Computed values

We ran rSCAN on Li6AsO5Cl in F-43m and found that its m_e* is 0.56 m_0.
When tetragonal strontium lanthanum aluminum oxide (SrLaAlO₄) in I4mm is calculated with PET-OMat-S (machine-learned potential), the lowest zone-center optical phonon frequency (negative if imaginary) is 112.9 cm⁻¹.
We ran TPSS on CuAu-ordered In₀.₅Ga₀.₅Sb in P-4m2 ([100], [001] shear strain component = +3.6%) (remark: doubtful: the gap is so narrow that the bands may be crossed or inverted) and found that its calculated min. direct gap is 0.065 eV. As measured, unstrained In0.5Ga0.5Sb (alloy, F-43m) has a band gap of 0.34 eV.
We ran DFT (LDA) on monoclinic ordered Zr₀.₂₅Ti₀.₇₅Si in Pm (under biaxial strain of +0.5% in the (001) plane) and found that its mean atomic volume is 15.0 Å³ per atom.
When cubic ordered Sn₀.₅Ge₀.₅ in F-43m is calculated with DFT-PBEsol, the mean atomic volume is 28.8 Å³ per atom.
We ran DFT-PBE on tetragonal Pt-Co-Al compound PtCo₂Al₆ in P4/mmm (at 4 GPa) and found that its mean atomic volume is 15.4 Å³ per atom.
When monoclinic iridium cobalt nickel silicide (IrCoNi₂Si₄) in Pm (under biaxial strain of +1.2% in the (001) plane) is calculated with DFT-PBEsol, the mean atomic volume is 12.5 Å³ per atom.
When InSb in Pmmn (-1% uniaxial strain along [010]) is calculated with DFT-PBE, the near-Fermi-level density of states (DOS, window half-width ≈ 0.2 eV) is 0.435 states/eV per atom, the average Fermi velocity is 10.52 10⁵ m/s and the applied uniaxial stress (σ > 0 for tension) is -0.891 GPa.
When rhombohedral ordered Ge₀.₄Si₀.₆ in R-3m is calculated with DFT-PBE, the calculated min. direct gap is 0.936 eV.
When WNbS2Te2 in P3m1 (-3% uniaxial strain along [11-20]) is calculated with rev-vdW-DF2, the mean atomic volume is 22.4 Å³ per atom.
We ran MACE-MPA-0+D3(BJ) (machine-learned potential) on tetragonal ordered CdSe₀.₅Te₀.₅ in P-4m2 and found that its energy relative to the Pmc21 phase is 8.27 meV per atom.
When monoclinic ordered Ge₀.₅Si₀.₅O₂ in C2 is calculated with DFT (LDA), the mean atomic volume is 14.8 Å³ per atom.
When trigonal tin germanide (Sn₅Ge₇) in P3 is calculated with DFT-PBE, the mean atomic volume is 28.9 Å³ per atom.
We ran DFT-r2SCAN on hexagonal Li₆CSe in P-6m2 (using the Li₆CS cell parameters) and found that its near-Fermi-level density of states (DOS, window half-width ≈ 0.2 eV) is 0.092 states/eV per atom.
We ran DFT-PBEsol on Li3Mn3SbO8 in C2/m and found that its unit-cell parameter a is 10.26 Å, its lattice constant b is 6.143 Å, its unit cell dimension c is 6.062 Å, its density is 4.619 g cm⁻³, its mean nearest-neighbour (NN) spacing is 1.987 Å and its lattice angle β of the conventional cell is 125.0 °.
When monoclinic Ta₄AlSiC₂ in Pm (at 20 GPa) is calculated with DFT-PBEsol, the near-Fermi-level density of states (DOS, window half-width ≈ 0.2 eV) is 0.333 states/eV per atom.
When Pd3Al in Pm-3m is calculated with DFT-PBEsol, the density is 10.06 g cm⁻³, the mean nearest-neighbour (NN) spacing is 2.724 Å, the unit-cell parameter a is 3.852 Å and the mean distance d_avg of the 12 nearest atoms from the Pd site is 2.724 Å.
When orthorhombic aluminum tantalum oxide (AlTaO₄) in Cmmm (under biaxial strain of +1% in the (100) plane) is calculated with DFT-PBE, the lowest zone-center optical phonon frequency (negative if imaginary) is 56.18 cm⁻¹, the mean clamped-ion dielectric constant is 4.660 and the orientationally averaged refractive index in the long-wavelength limit is 2.159.
When tetragonal Ca₂LaCP in P4mm ((001) biaxial strain, ε_∥ = +1.5%, ε_⊥ = 0) is calculated with PET-OMAD-S (machine-learned potential), the strain energy per atom is 4.179 meV per atom and the mean in-plane stress σ_∥ (positive = tensile) is 1.732 GPa.
When rhombohedral ordered Ta₀.₄Nb₀.₆C in R-3m (using the Ta₂Nb₃N₅ cell parameters) is calculated with DFT-PBEsol, the calculated energy gap is 0.00 eV.
We ran DFT-PBEsol on orthorhombic SnGeSi in Imm2 ((100) biaxial strain, ε_∥ = +1.6%, ε_⊥ = 0) and found that its near-Fermi-level density of states (DOS, window half-width ≈ 0.2 eV) is 0.105 states/eV per atom, its strain energy per atom is 5.474 meV per atom and its mean in-plane stress σ_∥ (positive = tensile) is 2.232 GPa.
We ran DFT-PBEsol on SnGe2SiO8 in P2/m and found that its harmonic mean of the directional hole effective masses is 1.396 m_0, its Voigt–Reuss–Hill shear modulus is 127.9 GPa, its aggregate Young's modulus Y (VRH) is 324.1 GPa, its Poisson's ratio ν_H in the Hill approximation is 0.267 and its polycrystalline P-wave velocity is 8.186 km/s.
We ran DFT-PBE on orthorhombic sodium potassium sulfide (Na₂KS₃) in Amm2 and found that its unit-cell parameter a is 5.642 Å, its lattice constant b is 13.71 Å, its unit cell dimension c is 8.013 Å, its density is 1.942 g cm⁻³, its mean nearest-neighbour (NN) spacing is 2.563 Å and its shortest S nearest-neighbour distance is 2.138 Å.
When orthorhombic Ni-In-Bi compound Ni₂InBi in Pmn2₁ (under biaxial strain of +1.5% in the (010) plane) is calculated with PET-OMAD-S (machine-learned potential), the strain energy per atom is 2.285 meV per atom and the mean in-plane stress σ_∥ (positive = tensile) is 1.334 GPa.
When cubic Au-Ga compound AuGa₂ in Fm-3m is calculated with DFT (LDA), the lowest zone-center optical phonon frequency (negative if imaginary) is 149.0 cm⁻¹.
When tetragonal ordered Mg₀.₅Zn₀.₅Te in P-4m2 (under biaxial strain of +0.8% in the (110) plane) is calculated with PET-OMAD-S (machine-learned potential), the mean atomic volume is 30.8 Å³ per atom.
When tetragonal lead strontium tin oxide (PbSrSn₂O₆) in P4/mmm is calculated with DFT-r2SCAN (remark: doubtful), the harmonic mean of the directional hole effective masses is 1.347 m_0.
We ran PBEsol+D3(BJ) on 2H-CuAlO₂ and found that its mean atomic volume is 9.7 Å³ per atom. When it is measured, the volume is 9.99 Å³/atom (diffraction).
When monoclinic magnesium hafnium tin oxide (Mg₄HfSnO₈) in P2/m is calculated with DFT-PBEsol, the ε_s is 13.1.
We ran DFT-PBEsol on sphalerite ZnSe and found that its mean atomic volume is 22.3 Å³ per atom. In experiments on it, the volume is 22.76 Å³/atom (diffraction).
When tetragonal indium selenide (InSe) in I4/mcm is calculated with DFT-r2SCAN, the density is 5.682 g cm⁻³, the mean nearest-neighbour (NN) spacing is 2.819 Å, the unit-cell parameter a is 8.149 Å, the unit cell dimension c is 6.822 Å and the mean distance d_avg of the 2 nearest atoms from the Se site is 2.621 Å. As measured, InSe (rhombohedral, R3m) has a density of 5.53 g/cm³.
When tetragonal ordered Sr₀.₅Ca₀.₅RuO₃ in I-42m (uniaxial strain ∥ [100]: +2%) is calculated with SCAN, the near-Fermi-level density of states (DOS, window half-width ≈ 0.2 eV) is 0.763 states/eV per atom.